crystal	symmetry	case	functional	remark	volume [Å³/atom]	experimental value
PtNiSi2	P21	under biaxial strain of +3% in the (001) plane	PBEsol	-	13.6	-
Pb2TiTaO6	P4/mmm	+1.6% uniaxial strain along [110]	PBE	-	13.2	-
β-Si3N4	P63/m	-	GFN1-xTB (tight binding)	-	11.3	volume = 10.39 Å³/atom (200 K, diffraction)
RbC8	P6/mmm	-	PBEsol	-	13.3	-
BaPt5	P6/mmm	under biaxial strain of -0.5% in the (0001) plane	PBE	-	19.7	-
FeCl2	P42/mnm	under biaxial strain of -1.6% in the (001) plane	PBE	not the ground state	20.7	unstrained FeCl2 (R-3m): volume = 21.91 Å³/atom (diffraction)
Al2NP	P3m1	-	PET-OMat-S (machine-learned potential)	-	15.2	-
TaTiW2	Pmmm	-	PET-MAD-S 1.6 (machine-learned potential)	-	16.5	-
YInAlN3	I4mm	-	PBE	-	12.5	-
Hf2RuNiSi2	R-3m	-	PBEsol	-	17.0	-
PtAg3	Pnnm	-	PET-OMat-S (machine-learned potential)	-	17.1	-
LiZrNbCu	Pmm2	-	PBE	-	16.6	-
TiCu	P3m1	-	MACE-MPA-0 (machine-learned potential)	-	14.5	TiCu (P4/mmm): volume = 14.08 Å³/atom (diffraction)
ZnS	P63/mmc	-	LDA	-	15.8	ZnS (4-layer polytype, P63mc): volume = 19.81 Å³/atom (diffraction)
HfWO4	P21/c	-0.5% uniaxial deformation along [010]	MACE-MPA-0 (machine-learned potential)	-	12.6	-
In2GaAlAs4	R3m	-2.25% uniaxial deformation along [0001]	PBEsol+D3	-	25.0	-
In3Li5O4	Pm	-	PBEsol	-	14.3	-
In3GaTe2Se2	F222	pressurized to 3 GPa	LDA	-	24.8	-
Hf3N2O3	Cmcm	-	PET-MAD-S 1.6 (machine-learned potential)	-	14.0	-
ordered AlP0.25As0.75	Pmm2	-	PBEsol	-	22.3	-
HfMo2N3	P-6m2	-	r2SCAN	-	10.6	-
In2NSb	P-4m2	-	LDA	-	23.4	-
W2MoS9	Cmmm	pressurized to 1.5 GPa	GFN1-xTB (tight binding)	-	27.0	-
Mn3GaN	Pm-3m	under biaxial strain of +1.6% in the (001) plane	PBEsol	-	10.6	unstrained Mn3GaN (Pm-3m): volume = 11.85 Å³/atom (diffraction)